Simulation summary

TaWSi2C4 (I-4, #82), (1+1) SL by PBEsol → density of states N(E) averaged over approximately EF ± 0.4 eV 0.546 states/eV per atom
ScAlO3 (Pm-3m) by TPSS → directionally averaged hole effective mass (harmonic mean) 0.658 m_e
ScBiSe2Te, 2D slab, bilayer, twist angle 180°, Te above subsurface Se by PBE+D3(BJ) → interlayer binding energy Eb of the two sheets 0.376 J/m²
BNbO4 (I41/amd) by SevenNet-0 (machine-learned potential) → V/N 9.2 A^3/atom [experimental value: volume = 8.81 Å³/atom (diffraction)]